DFT results

## Cu3SbSe4 [I-42m]
DFT (PBE) results
unit cell dimension a: 5.734 Å
c-axis length: 11.41 Å
observed: a = 5.654 Å

## zinc-blende GaAs [F-43m], B substituting for Ga, 1 in 16
r2SCAN meta-GGA results
unit cell dimension a: 5.614 Å
doped-site bond distance d_avg, averaged over the 4 nearest neighbours: 2.158 Å
per-atom volume change ΔV/V_0: -2.917 %

## niobium tungsten sulfide (NbWS4) [Cm]
PBE+D3(BJ) results
unit cell dimension a: 11.91 Å
b-axis lattice constant: 3.229 Å
c-axis length: 5.610 Å
density: 6.316 g/cc
mean NN distance: 2.417 Å
angle β between the conventional lattice vectors a and c: 99.19 °

## lanthanum scandium indium nitride (La3Sc2InN6) [P3m1]
DFT (PBE) results
unit cell dimension a: 3.513 Å
c-axis length: 17.09 Å

## ordered Ga0.5Al0.5P0.5Sb0.5 [P3m1]
DFT (PBE) results
unit cell dimension a: 4.121 Å
c-axis length: 6.822 Å
density: 4.129 g/cc
mean NN distance: 2.468 Å
mean P–neighbor distance (4 nearest neighbors): 2.455 Å

## titanium tungsten germanide (Ti9WGe6) [Amm2]
DFT (PBE) results
unit cell dimension a: 5.181 Å
b-axis lattice constant: 12.92 Å
c-axis length: 7.676 Å

## strontium titanium tin oxide (Sr2TiSnO6) [I4/m]
DFT (PBEsol) results
unit cell dimension a: 5.577 Å
c-axis length: 8.024 Å
density: 5.825 g/cc
mean NN distance: 2.089 Å
minimum atomic pair distance r_min: 1.952 Å

## zirconium tin telluride (ZrSnTe4) [P-3m1], Ga atom occupying a Sn lattice site, site fraction 1/4
PBE+D3(BJ) results
unit cell dimension a: 3.960 Å
c-axis length: 12.95 Å
doped-site bond distance d_avg, averaged over the 6 nearest neighbours: 2.819 Å
per-atom volume change ΔV/V_0: -1.953 %

## ordered W0.5Mo0.5S2 [P-3m1]
PBE+D3(BJ) results
unit cell dimension a: 3.152 Å
c-axis length: 24.23 Å

## chalcopyrite cadmium germanium arsenide [I-42d], B atom occupying a Ge lattice site, site fraction 1/8
r2SCAN meta-GGA results
unit cell dimension a: 5.946 Å
c-axis length: 11.06 Å
doped-site bond distance d_avg, averaged over the 4 nearest neighbours: 2.122 Å
per-atom volume change ΔV/V_0: -3.189 %

## zinc metastannate [P2/c], Al atom occupying a Sn lattice site, Al doping level: 25%
DFT (PBE) results
unit cell dimension a: 8.030 Å
b-axis lattice constant: 5.206 Å
c-axis length: 5.328 Å
doped-site bond distance d_avg, averaged over the 6 nearest neighbours: 2.018 Å
per-atom volume change ΔV/V_0: -4.900 %

## MgBe4SSe4 [Imm2], P atom occupying a S lattice site, site fraction 1/5
r2SCAN meta-GGA results
unit cell dimension a: 3.694 Å
b-axis lattice constant: 3.683 Å
c-axis length: 26.85 Å
doped-site bond distance d_avg, averaged over the 4 nearest neighbours: 2.341 Å
per-atom volume change ΔV/V_0: 0.285 %

## ordered InSe0.75S0.25 [P3m1]
PBE+D3(BJ) results
unit cell dimension a: 3.994 Å
c-axis length: 16.62 Å

## indium gallium aluminum antimonide (In2Ga3AlSb6) [P3m1], Ge atom occupying a Sb lattice site (site 6 of 6), site fraction 1/18
r2SCAN meta-GGA results
unit cell dimension a: 4.421 Å
c-axis length: 21.71 Å
doped-site bond distance d_avg, averaged over the 4 nearest neighbours: 2.498 Å
per-atom volume change ΔV/V_0: -1.328 %

## cesium silver gallium chloride (Cs2AgGaCl6) [P-3m1]
DFT (PBE) results
unit cell dimension a: 7.382 Å
c-axis length: 6.729 Å
density: 3.431 g/cc
mean NN distance: 2.708 Å
minimum atomic pair distance r_min: 2.419 Å

## ordered Sn0.25Ge0.75S0.25Se0.75 [Pm]
rev-vdW-DF2 results
unit cell dimension a: 4.452 Å
b-axis lattice constant: 3.898 Å
c-axis length: 11.04 Å
angle β between the conventional lattice vectors a and c: 90.02 °

## ordered Hf0.5Zr0.25Ti0.25O2 [Pm], Cl atom occupying an O lattice site (site 1 of 8), site fraction 1/16
DFT (PBE) results
unit cell dimension a: 6.182 Å
b-axis lattice constant: 3.903 Å
c-axis length: 9.800 Å
doped-site bond distance d_avg, averaged over the 3 nearest neighbours: 2.781 Å
per-atom volume change ΔV/V_0: -1.798 %

## ruthenium nickel silicide (RuNiSi2) [P2_1]
r2SCAN meta-GGA results
unit cell dimension a: 4.563 Å
b-axis lattice constant: 4.613 Å
c-axis length: 4.568 Å
density: 7.460 g/cc
mean NN distance: 2.364 Å
angle β between the conventional lattice vectors a and c: 90.07 °

## AlNbO4 [I-4m2]
r2SCAN meta-GGA results
unit cell dimension a: 3.803 Å
c-axis length: 9.463 Å

## fcc copper
DFT (PBE) results
unit cell dimension a: 3.634 Å
mean NN distance: 2.569 Å
mean Cu–neighbor distance (12 nearest neighbors): 2.569 Å
observed: a = 3.61 Å (cubic)

## WGeSi [I4mm], In atom occupying a Ge lattice site, site fraction 1/9
DFT (PBEsol) results
unit cell dimension a: 3.266 Å
c-axis length: 8.089 Å
doped-site bond distance d_avg, averaged over the 10 nearest neighbours: 2.732 Å
per-atom volume change ΔV/V_0: 1.714 %

## tungsten iridium oxide (WIrO4) [P2_1/c]
DFT (PBEsol) results
unit cell dimension a: 5.570 Å
b-axis lattice constant: 4.617 Å
c-axis length: 5.605 Å
density: 10.99 g/cc
mean NN distance: 1.964 Å
angle β between the conventional lattice vectors a and c: 112.6 °

## Sc3BiO6 [R3]
DFT (PBEsol) results
unit cell dimension a: 5.499 Å
c-axis length: 14.35 Å
density: 5.830 g/cc
mean NN distance: 2.092 Å
mean Sc–neighbor distance (6 nearest neighbors): 2.127 Å

## gallium aluminum phosphide (Ga5AlP6) [P3m1], Cd atom occupying an Al lattice site, site fraction 1/4
DFT (PBE) results
unit cell dimension a: 3.888 Å
c-axis length: 19.30 Å
doped-site bond distance d_avg, averaged over the 4 nearest neighbours: 2.518 Å
per-atom volume change ΔV/V_0: 0.805 %

## scandium gallium aluminum nitride (ScGa2Al3N6) [Cm]
DFT (PBEsol) results
unit cell dimension a: 11.61 Å
b-axis lattice constant: 3.198 Å
c-axis length: 7.571 Å

## Al8C3Si3 [Cm]
DFT (PBE) results
unit cell dimension a: 18.90 Å
b-axis lattice constant: 3.157 Å
c-axis length: 7.516 Å
density: 2.502 g/cc
mean NN distance: 2.153 Å
angle β between the conventional lattice vectors a and c: 95.81 °

## ordered In0.4Ga0.6Sb [C2], Si atom occupying a Ga lattice site (site 2 of 2), site fraction 1/9
r2SCAN meta-GGA results
unit cell dimension a: 14.08 Å
b-axis lattice constant: 6.332 Å
c-axis length: 9.937 Å
doped-site bond distance d_avg, averaged over the 4 nearest neighbours: 2.635 Å
per-atom volume change ΔV/V_0: 0.947 %

## PdPtTeSeS2, sheet
DFT (PBEsol) results
unit cell dimension a: 5.563 Å
b-axis lattice constant: 5.687 Å
mean NN distance: 2.321 Å
thickness d from the bottommost to the topmost atom: 1.909 Å
mean Se–neighbor distance (3 nearest neighbors): 2.477 Å
mean Te–neighbor distance (3 nearest neighbors): 2.548 Å

## cadmium tin mercury sulfide (CdSnHg2S4) [P4/mmm]
DFT (PBEsol) results
unit cell dimension a: 3.895 Å
c-axis length: 11.03 Å
density: 7.548 g/cc
mean NN distance: 2.719 Å
mean S–neighbor distance (6 nearest neighbors): 2.755 Å

## tantalum tungsten molybdenum phosphide (TaWMo4P6) [Pmm2]
DFT (PBEsol) results
unit cell dimension a: 3.217 Å
b-axis lattice constant: 9.613 Å
c-axis length: 5.580 Å

## ferroelectric LiNbO3 [R3c]
DFT (PBE) results
unit cell dimension a: 5.186 Å
c-axis length: 14.01 Å
density: 4.516 g/cc
mean NN distance: 1.924 Å
mean Nb–neighbor distance (3 nearest neighbors): 1.886 Å
observed: a = 5.15, c = 13.863 Å (ferroelectric, single crystal, 298 K), density 4700 kg/m³ (single crystal, trigonal 3m)

## C15 HfZn2, Ta atom occupying a Hf lattice site, Ta doping level: 12.5%
r2SCAN meta-GGA results
unit cell dimension a: 7.247 Å
doped-site bond distance d_avg, averaged over the 16 nearest neighbours: 3.013 Å
per-atom volume change ΔV/V_0: -1.212 %